Simulation summary

ordered Sn0.5Si0.5O2 (space group Cc, monoclinic) was studied in DFT (PBEsol), where its cell volume per atom equals 17 Å3/atom. Ba2Si3O8 (space group P21, monoclinic) ((001)-plane biaxial strain: -0.75%) was studied in PET-OMAD-S (machine-learned potential), where its cell volume per atom equals 15 Å3/atom. Measurements on unstrained Ba2Si3O8 (P21) find a volume of 15.67 Å³/atom (diffraction). Sr2CoAl (space group R3m, rhombohedral) was studied in PET-OMat-S (machine-learned potential) (remark: without LO-TO splitting), where its highest phonon wavenumber at q = 0 (without LO–TO splitting) equals 293 1/cm. Within DFT (PBEsol), Pt3Cu2 (space group R-3m, rhombohedral) is found to have a bulk modulus B_0 of 238 GPa. Within BLYP, Ti2Si2MoC5 (space group P3m1, trigonal) (P3m1 configuration, 0% heteroatomic pairs) is found to have an electronic density of states near the Fermi level (within about 0.4 eV) of 0.408 states/eV per atom. Within EAM (force field), FeNi2Au (space group R-3m, rhombohedral) ((0001)-plane biaxial strain: -0.75%) is found to have an E_strain of 1.010 meV/atom and an average in-plane normal stress (+ tensile, − compressive) of -1.696 GPa. Ba2LaBiO6 (space group C2/m, monoclinic) was studied in HSE06 hybrid DFT, where its calculated E_g (direct) equals 3.649 eV. Measurements on it find a band gap of 1.6 eV (optical absorption). Within EAM (force field), Fe3CoPd2 (space group C2/m, monoclinic) (remark: without LO-TO splitting) is found to have a highest phonon wavenumber at q = 0 (without LO–TO splitting) of 253 1/cm.